Calculations on the (001) surface of γ-MnO2 [C2/m] (19.6 Å film) with MS0 (remark: not the ground state) yield a net spin moment of 1.00 μ_B/atom. Calculations on CsTlCu2Cl4 [I222, orthorhombic] with r2SCAN+SOC (remark: doubtful: it includes the strain energy of another functional's geometry) yield a formation enthalpy of -1.12 eV per atom. With BLYP, we obtain for a (001) slab of Hf2CoNi6 [C2/m, monoclinic] (17.8 Å thick film) (remark: doubtful: it includes the strain energy of another functional's geometry) a surface energy σ of 1.94 J/m^2. With PET-OMat-S (machine-learned potential), we obtain for Sr2Pt2Sb3As [Amm2, orthorhombic] a compression modulus of 64 GPa. Calculations on a (101) slab of Sr2BiF2 [I4/mmm, tetragonal] (15.5 Å thick film) with SOGGA yield a density of states N(E) averaged over approximately E_F ± 0.2 eV of 0.101 states/eV per atom. Calculations on ZrCuSiAs-type LaZnAsO with HSE06 hybrid DFT yield a length of lattice vector a of 4.095 Å and a c-axis lattice parameter of 9.127 Å. Experiment gives it a = 4.1, c = 9.07 Å. Calculations on SrPb2SnO [P4/mmm] with r2SCAN meta-GGA yield a compression modulus of 56 GPa. Calculations on an As-for-Se substitution (site 1 of 4) in HgZn4SSe4 [R3m, rhombohedral] (1 of 12 replaced) with r2SCAN meta-GGA yield an energy of substitution of 2.00 eV. With PET-OMat-S (machine-learned potential), we obtain for BaMgAsH [P4/nmm] a cell volume per atom of 23.6 A^3/atom. Calculations on a (11-20) slab of HfN [P63/mmc, hexagonal] (6.3 Å thick film) with r2SCAN meta-GGA yield a mean NN distance of 2.114 Å, a vertical distance between the film's topmost and bottommost nuclei of 4.676 Å and a minimum atomic pair distance r_min of 2.057 Å. Calculations on Li2H2Zn2C2SeO7 [Cm, monoclinic] (distant dopant pair) with r2SCAN+D4 yield a calculated largest energy gap near the Fermi level of 3.510 eV and a calculated E_gap (HOMO-LUMO) of 3.510 eV. With HISS, we obtain for a neutral Y vacancy defect (14-fold site) in Y3ZrRh4 [P4/mmm, tetragonal] (32 atoms per supercell) a density of states N(E) averaged over approximately E_F ± 0.4 eV of 0.388 states/eV per atom. Calculations on FeCoNi10 [C2/m, monoclinic] with MEAM (force field) yield a cell volume per atom of 11.1 A^3/atom. Calculations on a slab model of the (001) surface of La3Ag2Al4 (~8 Å thick, indexed on the ordered crystal's axes, outermost Al replaced by Mg) with GGA-PBEsol yield a mean NN distance of 2.885 Å, a separation of the outermost nuclei along the surface normal of 6.241 Å and a distance from a substituted site to the nearest host atom in the film of 2.782 Å. With r2SCAN+SOC, we obtain for a (10-10) slab of HfZrSn [P-62m, hexagonal] (6.7 Å thick film) a density of states N(E) averaged over approximately E_F ± 0.2 eV of 1.290 states/eV per atom. Calculations on BaHfAs2 [R-3m] with HISS+SOC yield a density of states N(E) averaged over approximately E_F ± 0.2 eV of 0.070 states/eV per atom. Calculations on Ni4Au2Cu3 [C2/m, monoclinic] with MACE-MPA-0 (machine-learned potential) yield a formation enthalpy of 0.06 eV per atom. Calculations on SrVZnF6 [P312, trigonal] with PET-OMat-S (machine-learned potential) yield a cell volume per atom of 15.2 A^3/atom. Calculations on Ba2LiAg3In3Ge [P-4m2] with PET-OMat-S (machine-learned potential) (remark: doubtful: it relaxed to a cell whose proportions differ from the given one's by over 8%) yield a cell volume per atom of 27.1 A^3/atom. With GGA-PBEsol, we obtain for a Zn-for-Ge substitution in Fe6AlGe [P4/mmm, tetragonal] (1 of 4 replaced) an energy of substitution of 0.63 eV. Calculations on an ultrathin sheet of GeBiGaTe4 [R3m, rhombohedral] (1 monolayer) with r2SCAN+rVV10 (remark: doubtful: so small a gap may close between the k-points) yield a calculated electronic band gap of 0.07 eV. Calculations on Ti2Au [I4/mmm, tetragonal] with r2SCAN+rVV10 yield a density of states N(E) averaged over approximately E_F ± 0.2 eV of 0.422 states/eV per atom and an avg. Fermi velocity v_F of 4.296 10⁵ m/s. Calculations on CaMg3F8 [Immm, orthorhombic] with GGA-PBEsol yield a cell volume per atom of 12.1 A^3/atom. Calculations on a N-for-O substitution in Ca6Mg2O [Fm-3m, cubic] (1 of 4 replaced) with r2SCAN meta-GGA yield a length of lattice vector a of 10.26 Å, an average distance from the dopant site to its 6 nearest neighbors of 2.429 Å and a ΔV_atom/V_atom of 0.613 %. With rev-vdW-DF2, we obtain for YPtAs [P63/mmc, hexagonal] a density of states N(E) averaged over approximately E_F ± 0.4 eV of 0.282 states/eV per atom. With r2SCAN+rVV10, we obtain for a neutral Cr vacancy defect in Rb2CrH5 [P4/mmm, tetragonal] (pure-element reservoirs, 32-atom supercell) (remark: not the ground state) an energy of formation of 1.42 eV. With r2SCAN meta-GGA, we obtain for a Sn-for-Al substitution (15-fold site) in Ir2Al8Ge [C2/m, monoclinic] (4.17% Sn doping) a length of lattice vector a of 6.943 Å, a cell parameter along the b axis of 14.45 Å, a c-axis lattice parameter of 4.714 Å, an average distance from the dopant site to its 15 nearest neighbors of 3.093 Å and a ΔV_atom/V_atom of 1.631 %. With r2SCAN meta-GGA, we obtain for a (010) slab of InGa4NAs4 [Cm, monoclinic] (7.8 Å thick film) a surface energy σ of 0.51 J/m^2. Calculations on SnGe2Si13 [Cm, monoclinic] with HSE06 hybrid DFT yield a calculated largest energy gap near the Fermi level of 0.703 eV and a calculated E_gap (HOMO-LUMO) of 0.703 eV. Calculations on a (100) slab of SrNiGa3 [I4mm, tetragonal] (4.3 Å thick film) with HSE12s (remark: doubtful: it includes the strain energy of another functional's geometry) yield a surface energy σ of 0.97 J/m^2. Calculations on a (010) slab of ZrTiSiGe [Pm, monoclinic] (9.2 Å thick film) with vdW-DF3-opt2 yield a work function of 4.01 eV. Calculations on K3ScH5F [P1, triclinic] with PET-MAD-S 1.6 (machine-learned potential) (remark: doubtful: the cell and its end members may not have kept one structure) yield an alloy formation enthalpy from the C2/m parent compounds K3ScF6 and K3ScH6 of -4.082 meV per atom.